| Crystal | Space group | Case | experiment | Method | Remark | Result |
|---|---|---|---|---|---|---|
| Mg3CdS4 | P-43m | -3% biaxial strain in the (111) plane | - | DFT (LDA) | - | electron effective mass 0.23 m_e |
| WS3 | No. 130 | - | - | DFT-PBE | - | total energy with respect to the P6/mmm structure -272.6 meV per atom |
| Pb2ZrGeO6 | No. 38 | - | - | DFT-PBEsol | - | bulk elastic modulus 103 GPa |
| MnCo3 | No. 221 | lattice parameters set to IrCo3 values | unstrained Co0.75Mn0.25 (alloy, Fm-3m): ordered moment 0.6 μB (for Co, average moment) | DFT-PBE | doubtful | largest local spin magnetic moment μ_spin 2.804 μB |
| ordered HgSe0.4Te0.6 | No. 8 | - | - | SevenNet-0 (machine-learned potential) | without LO-TO splitting | top zone-centre optical mode 148 cm^-1 |
| TaTiCo6Al4 | No. 25 | -1% (001) biaxial strain | - | DFT-PBE | - | N(E) within ~0.4 eV of E_F 0.530 states/eV per atom; degree of spin polarisation around E_F 27.97 %; largest local spin magnetic moment μ_spin 0.610 μB; E(ε) − E(0) 2.212 meV per atom; mean in-plane stress σ_∥ (positive = tensile) -2.769 GPa |
| TaWCN | No. 160 | - | - | DFT-PBEsol | - | lowest optical phonon frequency at Γ (imaginary shown as negative) 126.2 cm^-1 |
| ordered Hf0.25Zr0.75Se2 | No. 164 | (0001)-plane biaxial strain: +1.5%, cell clamped out of plane | - | PBE+D3(BJ) | - | mean nearest-neighbour distance 2.686 Å; shortest Hf–X distance (X in the first shell) 2.679 Å; longest Hf–X distance (X = first-shell neighbor) 2.679 Å |